Computed values

According to PBEsol, a neutral tungsten monovacancy in TaW2N3 (P-6m2) (supercell size: 24 atoms, reference: pure elements) (remark: doubtful: it includes the strain energy of another functional's geometry) has a defect formation enthalpy ΔHf of -1.22 eV.
At the PBE level, In4Al2P3As3 (Cm) shows a conduction-band effective mass of 0.05 m_0.
At the LDA level, V2MoRu (Fm-3m) shows an electronic DOS in a window of about ±0.2 eV centered on the Fermi energy of 0.556 states/eV per atom.
According to HSE06@PBE, the (110) zinc-blende Si0.5Ge0.5 surface (H-terminated 5.9 Å slab) has a computed minimum vertical band gap of 2.162 eV.
According to PBEsol, a neutral manganese-on-nickel antisite (next to 4 Mn and 8 Ni) in MnCoNi6 (P4/mmm) (supercell of 32 atoms) has an electronic DOS in a window of about ±0.4 eV centered on the Fermi energy of 1.269 states/eV per atom, a spin polarization near the Fermi level of -37.26 %, a net μ_spin per cell of 35.94 μB and a maximum atom-resolved spin moment of 3.088 μB.
According to PBEsol, Zr2TaAu (Ama2) has an electronic DOS in a window of about ±0.4 eV centered on the Fermi energy of 0.697 states/eV per atom and an enthalpy of mixing ΔH_mix from the Pm-3n end members Zr3Au and Ta3Au of 0.631 meV atom⁻¹.
At the HSE06 level, ordered Ge0.5Si2.5N4 (I-4) shows a computed maximum bandgap in the neighbourhood of the Fermi energy of 5.211 eV and a computed E_LUMO − E_HOMO of 5.211 eV.
At the HSE06@PBE level, the (010) surface of SnGeO4 (Cmmm) (13.1 Å film) shows a computed minimum vertical band gap of 2.606 eV.
Experiment gives WMoS2Se2 (alloy, P63/mmc) an optical gap of 1.74 eV (nanostructure, UV-Vis absorbance). According to rev-vdW-DF2, a neutral S-on-Se antisite (site 4 of 4) in WMoS2Se2 (P1) (24-atom cell) has a computed maximum bandgap in the neighbourhood of the Fermi energy of 0.765 eV and a computed E_LUMO − E_HOMO of 0.765 eV.
At the WC level, an isolated sheet of ordered Hf0.5Zr0.5PCl shows an electron affinity (EA) of 4.72 eV.
According to r2SCAN+rVV10, an isolated sheet of Sn2GeSSe5 (remark: doubtful) has a VBM depth below vacuum of 6.33 eV.
According to LDA, Ga substituting for Al in ZnAl2 (P-3m1) (under -3% of biaxial strain in the (0001) plane ({111} on the underlying cubic axes), 25% Ga) has an electronic DOS in a window of about ±0.4 eV centered on the Fermi energy of 0.332 states/eV per atom.
At the r2SCAN+rVV10 level, ordered Ta0.5Nb0.5WSe0.5S3.5 (Pm) shows an electronic DOS in a window of about ±0.4 eV centered on the Fermi energy of 0.325 states/eV per atom.
According to MACE-MPA-0 (machine-learned potential), the (010) surface of Al2AsN (Cm) (7.1 Å film) has a surface formation energy of 0.51 J/m2.
According to LDA, the (010) ordered Hf0.75Ti0.25O2 surface (Immm) (10.0 Å thick film) has an electron affinity (EA) of 5.30 eV.
According to PBE, the (11-20) B2NP surface (R3m) (7.3 Å thick film) has a VBM depth below vacuum of 5.05 eV.
At the PBE+D3(BJ) level, a sheet of 2H-PbI2 (P-3m1) (4 layers) shows an electron affinity (EA) of 3.85 eV.
At the PBEsol level, the (11-20) surface of CoNiSi4 (R-3m) (5.7 Å film) shows an average nearest-neighbor distance ⟨dNN⟩ of 2.290 Å, a geometric slab thickness excluding atomic radii of 3.813 Å and a min. internuclear distance of 2.273 Å.
According to PBEsol, HfWO4 (P21) has a lattice parameter along the a axis of 5.036 Å, a unit-cell parameter b of 5.006 Å and a c lattice constant of 5.267 Å.
According to PET-MAD-S 1.6 (machine-learned potential), NaAg3F4 (Pm-3m) has an incompressibility of 67 GPa.
At the PBEsol level, the (10-10) hexagonal PtPb surface (7.5 Å thick film) shows a vacuum work function of 4.05 eV.
Experiment gives Bi (R-3m) a volume of 35.07 Å³/atom (78 K, diffraction). At the PBE level, rhombohedral elemental bismuth (R-3m) shows a V/N of 36.7 Å^3/atom.
According to PBEsol, a neutral tellurium interstitial in Nb5Te4 (I4/m) (27-atom cell, Nb-rich growth conditions) has a defect formation enthalpy ΔHf of 6.10 eV.
At the PBEsol level, ordered Ge0.25Si0.75 (R3m) (remark: doubtful: the k-points may have missed a band edge, or a crossing of bands) shows a computed maximum bandgap in the neighbourhood of the Fermi energy of 0.469 eV and a computed E_LUMO − E_HOMO of 0.469 eV.